{"compound": "YInSc4Ga2N8", "space_group": "C222", "method": "DFT-PBE", "formation energy [eV/atom]": -1.04}
{"compound": "CaAl2PbSi", "space_group": "P3m1", "method": "revPBE", "remark": "doubtful: it includes the strain energy of another functional's geometry", "formation energy [eV/atom]": -0.13}
{"compound": "ordered InAl0.5Ga0.5O3", "space_group": "R3", "method": "DFT-PBE", "remark": "doubtful: it includes the strain energy of another functional's geometry", "formation energy [eV/atom]": -1.89}
{"compound": "NiSi", "space_group": "Pmmn", "method": "DFT-PBE", "formation energy [eV/atom]": -0.45, "expt.": "NiSi (Pnma): formation enthalpy = -21.41 kcal/mol, or -0.4642 eV/atom (298 K)"}
{"compound": "ordered ScInAl1.5Ga0.5O6", "space_group": "R3", "method": "DFT-PBE", "formation energy [eV/atom]": -2.56}
{"compound": "SrNi2Ge2", "space_group": "I4/mmm", "method": "PET-OMat-S (machine-learned potential)", "formation energy [eV/atom]": -0.51}
{"compound": "Co3Ni2Si10", "space_group": "C2/m", "method": "r2SCAN+rVV10", "remark": "doubtful: it includes the strain energy of another functional's geometry", "formation energy [eV/atom]": -0.45}
{"compound": "TaCr2", "space_group": "P63/mmc", "method": "optB88-vdW", "remark": "doubtful: it includes the strain energy of another functional's geometry", "formation energy [eV/atom]": -0.08, "expt.": "TaCr2 (cubic, Fd-3m): formation enthalpy = -27 kJ/mol (298 K)"}
{"compound": "ordered Cs0.5K1.5Se3", "space_group": "Cm", "method": "PET-OMAD-S+D3(BJ) (machine-learned potential)", "formation energy [eV/atom]": -0.84}
{"compound": "Fe2PtNi", "space_group": "P4/mmm", "method": "PET-OMat-S (machine-learned potential)", "formation energy [eV/atom]": -0.17}
{"compound": "Sn2AsPCl2", "space_group": "Pm", "method": "r2SCAN+D3(BJ)", "formation energy [eV/atom]": -0.49}
{"compound": "cubic K2SiF6", "space_group": "Fm-3m", "method": "DFT-PBEsol", "formation energy [eV/atom]": -3.19, "expt.": "formation enthalpy = -2956 kJ/mol (298.15 K, National Bureau of Standards evaluated thermochemical data)"}
{"compound": "ordered Sb2Se0.5S2.5", "system": "2D sheet", "method": "MACE-MPA-0 (machine-learned potential)", "formation energy [eV/atom]": -0.22}
{"compound": "orthorhombic CaCl2", "space_group": "Pnnm", "method": "DFT-PBE", "remark": "doubtful: it includes the strain energy of another functional's geometry", "formation energy [eV/atom]": -2.46, "expt.": "formation enthalpy = -2.749 eV/atom (298 K, experimental value from the JANAF tables)"}
{"compound": "BaScGeSi", "space_group": "Amm2", "method": "DFT-PBE", "formation energy [eV/atom]": -0.47}
{"compound": "AlNi", "space_group": "C2/m", "method": "DFT-PBE", "formation energy [eV/atom]": -0.58, "expt.": "AlNi (B2, Pm-3m): formation enthalpy = -120 kJ/mol"}
{"compound": "Ru3Co4", "space_group": "C2/m", "method": "PET-OMat-S (machine-learned potential)", "formation energy [eV/atom]": 0.17}
{"compound": "ordered In0.5Ga0.5S0.5Se0.5", "space_group": "Cm", "system": "2D sheet, 1 monolayer", "method": "r2SCAN+D3(BJ)", "formation energy [eV/atom]": -0.65}
{"compound": "TiCoGe", "space_group": "P-62m", "method": "DFT-PBE", "formation energy [eV/atom]": -0.59}
{"compound": "vacancy-ordered double perovskite Cs2SnCl6", "space_group": "Fm-3m", "method": "PET-MAD-S 1.6+D3(BJ) (machine-learned potential)", "formation energy [eV/atom]": -1.87}
{"compound": "TaMoN2", "space_group": "P63/mmc", "method": "DFT (r2SCAN)", "formation energy [eV/atom]": -0.92}
{"compound": "V2Te3", "space_group": "R-3", "method": "LAK", "remark": "doubtful: it includes the strain energy of another functional's geometry", "formation energy [eV/atom]": -0.45}
{"compound": "PbSb2Te4", "space_group": "R-3m", "system": "sheet, 1 layer", "method": "DFT (r2SCAN)", "remark": "doubtful: it includes the strain energy of another functional's geometry", "formation energy [eV/atom]": -0.22}
{"compound": "3C-SiC", "method": "LAK", "remark": "doubtful: it includes the strain energy of another functional's geometry", "formation energy [eV/atom]": -0.30, "expt.": "formation enthalpy = -65.3 kJ/mol, or -0.338 eV/atom (β, cubic, 298 K)"}
{"compound": "GaAlO3", "space_group": "R-3", "method": "DFT-PBEsol", "formation energy [eV/atom]": -2.51}
{"compound": "La4N2Se3", "space_group": "Pnnm", "method": "DFT-PBEsol", "remark": "doubtful: it includes the strain energy of another functional's geometry", "formation energy [eV/atom]": -1.87}
{"compound": "Rb2KScH6", "space_group": "Fm-3m", "method": "revTPSS", "remark": "doubtful: it includes the strain energy of another functional's geometry", "formation energy [eV/atom]": -0.36}
{"compound": "ordered Ge0.375Si0.625", "space_group": "Cm", "method": "SevenNet-l3i5 (machine-learned potential)", "formation energy [eV/atom]": 0.00}
{"compound": "Mg2SO", "space_group": "P4/mmm", "method": "LAK", "remark": "doubtful: it includes the strain energy of another functional's geometry", "formation energy [eV/atom]": -1.94}
{"compound": "NaSrPbLaTi4O12", "space_group": "P-42m", "method": "DFT-PBE", "formation energy [eV/atom]": -2.89}
{"compound": "In3AlGa2Zn3O12", "space_group": "Cm", "method": "PW91", "remark": "doubtful: it includes the strain energy of another functional's geometry", "formation energy [eV/atom]": -1.78}
{"compound": "ScSbSeTe2", "space_group": "R3m", "system": "2D sheet, 1 monolayer", "method": "PBE+D3(BJ)", "formation energy [eV/atom]": -0.67}